Compound & Symmetry & Case & Method & Result & lab value \\
\hline
Li$_{6}$BeO$_{4}$ & P6$_{3}$mc, hexagonal & - & hybrid DFT (HSE06) & calculated band gap 6.8 eV & - \\
Sn$_{2}$Sb (12$\bar{3}$1) surface & P$\bar{3}$m1, trigonal & - & r2SCAN+rVV10 & surface formation energy 0.6 J/m^2 & - \\
Lu$_{2}$W$_{3}$O$_{12}$ (lutetium tungstate) & Ia$\bar{3}$d, cubic & - & r2SCANh & static ε$_{r}$ 7 & - \\
Pd$_{3}$SnO$_{8}$ & P2$_{1}$/c, monoclinic & temperature: 300 & Boltzmann equation in PET-MAD, on a structure that the potential relaxed and DFT didn't & off-diagonal share of the lattice thermal conductivity at 300 K in an MLIP-based BTE calculation 2.59 %; four-phonon scattering fraction for heat-carrying phonons at 300 K (BTE, MLIP) 4.3 %; thermal-conductivity-weighted median phonon mean free path at 300 K from the BTE with a machine-learning interatomic potential 66.8 nm; lattice thermal conductivity κ$_{a}$ at 300 K (Boltzmann transport, ML potential) 16.23 W m⁻¹ K⁻¹; b-axis lattice thermal conductivity at 300 K (machine-learned interatomic potential, phonon BTE) 17.23 W m⁻¹ K⁻¹; κ$_{L}$ along c at 300 K (MLIP-BTE) 17.69 W m⁻¹ K⁻¹ & - \\
CaPd$_{3}$O$_{4}$ & Pm$\bar{3}$n, cubic & - & hybrid DFT (HSE06) & calculated band gap 0.3 eV & band gap 0.25 eV (cubic NaPt3O4-type, ceramic, transport measurements) \\
Ag$_{2}$PdO$_{3}$ & R32, rhombohedral & temperature: 900, bands: hse06, carriers: electrons, doping: 19 & strained cells' levels (r2SCAN, without spin-orbit coupling) & conduction-band deformation potential 3.9 eV & - \\
BeAl$_{2}$GeN$_{4}$ & I$\bar{4}$2m, tetragonal & - & DFT (r2SCAN) & net magnetization 0.0 Bohr magnetons per atom & - \\
Li2CdCl4 & P4122 & - & DFT (r2SCAN) & shear modulus 12 GPa; elastic modulus (E) 32 GPa & - \\
LaZnSi3 & I4mm & - & DFT (PBEsol) & calculated band gap 0.0 eV & - \\
sc arsenic & - & - & rev-vdW-DF2 & net magnetization 0.0 Bohr magnetons per atom & - \\
Ti$_{2}$AlC MAX phase & P6$_{3}$/mmc, hexagonal & - & DFT (r2SCAN) & density 4.04 g cm⁻³; energy above the lowest-energy combination of other phases -13 meV atom⁻¹; E$_{coh}$ 5.93 eV/atom; density of states at the Fermi level 0.31 per eV per atom & density 4 g/cm³ (polycrystal, 298 K) \\
IrAl4 & Cmmm & - & r2SCAN, from the Fermi surface & average plasma frequency 4.47 eV & - \\
Ge2Br & P-3m1 & (0001) surface & r2SCAN+rVV10 & VBM depth below vacuum 5.7 eV & - \\
Mg$_{2}$CdAs$_{2}$ & Fdd2, orthorhombic & carriers: both & hybrid DFT (HSE06) & m$_{e}$* (HSE06, lightest direction) 0.09 m₀; HSE06 electron effective mass along the heaviest direction 0.11 m₀; assured HSE06 electron DOS effective mass 0.09 m₀; HSE06 conduction-band complexity factor 0.9; assured electron complexity factor (HSE06) 0.9; minimum vertical separation between the two lowest conduction bands near the CBM (HSE06) 0.11 eV & - \\
ordered SnTe$_{0.2}$S$_{0.8}$ (010) surface & Cmc2$_{1}$, orthorhombic & - & DFT (r2SCAN) & surface formation energy 0.1 J/m^2 & - \\
HoTa$_{3}$O$_{6}$ & P6$_{3}$22, hexagonal & temperature: 300 & hybrid DFT (HSE06) & HSE06 κ$_{ph}$(300 K) along the crystallographic c axis from the Peierls–Boltzmann equation 9.01 W m⁻¹ K⁻¹ & - \\
Pd$_{6}$Zn$_{7}$ & Immm, orthorhombic & - & DFT (r2SCAN) & bulk modulus B$_{0}$ 155 GPa & - \\
Sr2LaO3 & P-3m1 & - & r2SCAN+rVV10 & formation energy -3.0 eV/atom & - \\
Y$_{2}$Zr$_{2}$O$_{7}$ (yttrium zirconate) & P$\bar{1}$, triclinic & - & DFT (r2SCAN) & static ε$_{r}$ 18 & - \\
Pm2BiI2 & R-3m & - & rev-vdW-DF2 & formation energy -1.2 eV/atom & - \\
Sc$_{5}$MoTcC$_{7}$ & Amm2, orthorhombic & - & DFT (r2SCAN) & bulk modulus B$_{0}$ 169 GPa & - \\
NaY$_{2}$MgIrH$_{12}$ & R3m, rhombohedral & - & r2SCANh & atomic volume 10 Å3/atom & - \\
Pb5Bi4Sn2Te13 & P-1 & - & DFT (r2SCAN) & formation energy -0.3 eV/atom & - \\
Cs$_{2}$Pd$_{3}$PtSe$_{6}$ & R$\bar{3}$m, rhombohedral & - & r2SCAN+rVV10 & density 6.28 g cm⁻³; energy above the lowest-energy combination of other phases 4 meV atom⁻¹; E$_{coh}$ 3.83 eV/atom & - \\